Measurements on YNbO4 (C2/c) at ambient pressure find a volume of 12.36 Å³/atom (diffraction). orthorhombic YNbO4 [#65] (1.5 GPa) was studied in MACE-MPA-0 (machine-learned potential), where its volume equals 13.6 Å³ per atom.

cubic CrCoCuPb [#216] was studied in PBE (remark: doubtful), where its magnetic moment equals 0.71 μB per atom.

orthorhombic PtPd7Si4 [#25] was studied in PBEsol, where its computed band gap equals 0.00 eV.

Ti3Mo3Si5 [Cm] was studied in rSCAN, where its density of states within about 0.4 eV of the Fermi level equals 0.605 states/eV per atom.

In the lab, unstrained BN (P63/mmc) shows a volume of 9.04 Å³/atom (diffraction). hexagonal BN (-1.5% (0001) biaxial strain) was studied in LDA, where its volume equals 8.5 Å³ per atom.

Within MACE-MPA-0 (machine-learned potential), trigonal CoPtNi [#156] is found to have an elastic constant C44 of 87.90 GPa, a Poisson's ratio (Hill average) of 0.301, a longitudinal speed of sound in a polycrystal of 5.109 km/s, a transverse speed of sound in a polycrystal of 2.726 km/s and an elastic Debye temperature of 386.1 K.

monoclinic NiCuIn2 [#10] was studied in PBEsol, where its mean distance from the Cu site to its 10 nearest neighbours equals 2.646 Å.

Within LDA, cubic LiMg2Pd [#225] is found to have a density of states within about 0.2 eV of the Fermi level of 0.400 states/eV per atom and a mean Fermi velocity of 8.261 10⁵ m/s.

monoclinic CdMnTe2 [#8] was studied in SCAN, where its largest spin moment on one atom equals 4.325 μB.

tetragonal Ba2SnTiO6 [#123] (uniaxial [100] strain of +1%) was studied in PBEsol, where its lattice constant c equals 8.078 Å, its density equals 6.625 g/cm³, its mean distance to the nearest neighbour equals 2.166 Å, its shortest distance from O to its first shell of neighbours equals 1.942 Å, its longest distance from O to its first shell of neighbours equals 2.097 Å and its mean transverse strain equals -0.243 %.

CsCl-type ScAl (-2.4% (001) biaxial strain) was studied in PET-OMAD-S (machine-learned potential), where its energy relative to the unstrained cell equals 3.744 meV/atom and its mean in-plane stress, positive in tension equals -1.095 GPa.

AuGaSeTe [P-3m1] was studied in LDA, where its formation energy equals -0.04 eV per atom.

hexagonal CuSe (input structure in space group P63/mmc) was studied in rev-vdW-DF2, where its density of states within about 0.4 eV of the Fermi level equals 0.338 states/eV per atom.

Experiment gives CdSe (P63mc) a Poisson's ratio of 0.38 (polycrystal, 295 K, from pulse-echo speeds of sound), a longitudinal speed of sound of 3.63 km/s, a transverse speed of sound of 1.59 km/s and a Debye temperature of 180 K. Within optB86b-vdW, zincblende CdSe is found to have a Poisson's ratio (Hill average) of 0.374, a longitudinal speed of sound in a polycrystal of 3.507 km/s, a transverse speed of sound in a polycrystal of 1.574 km/s and an elastic Debye temperature of 171.9 K.

Within B3LYP, hexagonal ordered Sn0.5Si0.5C [#186] is found to have a computed smallest direct gap of 3.497 eV.

Within PBE, cubic NiPd [#221] is found to have a magnetic moment of 0.51 μB per atom.